Computed values

Ta3Te2 in I4/mmm, #139 | r²SCAN+rVV10 | net magnetization: 0.0 μB/atom
MgGa2Te4(101) surface in I-4, #82 | r²SCAN+rVV10 | surface energy: 0.6 J/m²
half-Heusler MgPdSb in F-43m | r²SCAN+rVV10 | ρ_calc: 6.80 g/cm3 | E_coh: 3.67 eV atom⁻¹ | electronic DOS g(EF): 0.399 per eV per atom
Hf2Nb2C3 in R-3m, #166 | r2SCAN | formation energy: -0.9 eV atom⁻¹
2H-molybdenum diselenide in P63/mmc, #194 | r²SCAN+rVV10 | formation energy: -0.8 eV atom⁻¹ [measured: formation enthalpy -234.2 kJ/mol (powder, 298.15 K, fluorine-combustion calorimetry)]
Zr2N(211) surface in P42/mnm, #136 | r2SCAN | surface energy: 2.2 J/m²
BaIrAs(100) surface in P213, #198 | r²SCAN+rVV10 | surface energy: 1.2 J/m²
SrTh2As3 in Immm, #71 | r²SCAN+rVV10 | net magnetization: 0.0 μB/atom
Ta6CN2(2-1-11) surface in P-31m, #162 | r2SCAN | electron work function: 4.6 eV
Sc12Co6Te in Im-3, #204 | r2SCAN | calculated energy gap: 0.0 eV
Cu2PSe4 in I-42m, #121 | r2SCAN | formation energy: -0.2 eV atom⁻¹
rhombohedral B13C2(01-15) surface | r2SCAN | surface energy: 2.8 J/m²
InNbO4 in P2/c | r2SCAN | surface energy weighted by Wulff facet area fractions: 1.089 J/m² | Wulff area ratio A_{hkl}/A_total for the dominant form: 36 % | Wulff shape flatness: 1.17 | Wulff shape elongation: 1.29 | sphericity of the Wulff shape: 0.91 | formation energy at a particle size of 5 nm: -2.402 eV atom⁻¹
Ba8Ta7O24 in P3m1 | r2SCAN | bulk modulus B0: 130 GPa
Mn4Fe3Al in R-3m, #166 | r2SCAN | bulk modulus B0: 73 GPa
Cu2BeSnTe4 in I-42m | r²SCAN+rVV10 | ρ_calc: 5.97 g/cm3 | decomposition energy ΔEd (compound minus competing phases): 24 meV per atom | E_coh: 3.42 eV atom⁻¹
fcc gold | PBEsol | ρ_calc: 19.23 g/cm3 | decomposition energy ΔEd (compound minus competing phases): 0 meV per atom | electronic DOS g(EF): 0.29 per eV per atom [measured: density 19.3 g/cm³ (fc cubic, 293 K)]
Ta3MnRu4(001) surface in Pmmm, #47 | r2SCAN (remark: on the TaRu side of (001), with the saddle 0.88 eV below the gas) | dissociative adsorption barrier of gas-phase H2O (r2SCAN): 0.00 eV
B16BiAs8P7 in I-4, (105) surface | r2SCAN (remark: may be polar) | surface energy: 1.7 J/m²
Ba2TmCl7 in P21/c | r²SCAN+rVV10 | bulk modulus B0: 38 GPa
Ba24Sr7MgO32 in R3m, #160 | r²SCAN0 | formation energy: -2.7 eV atom⁻¹
SrAu2Al5(001) surface in Immm, #71 | r2SCAN | electron work function: 3.4 eV
CuAlCr4S8 in F-43m, #216 | r2SCAN | ρ_calc: 3.76 g/cm3 | decomposition energy ΔEd (compound minus competing phases): -35 meV per atom | E_coh: 4.29 eV atom⁻¹
Hf8N7 in Fm-3m, #225, ISPIN = 1 | r2SCAN | cell volume per atom: 12 Å3/atom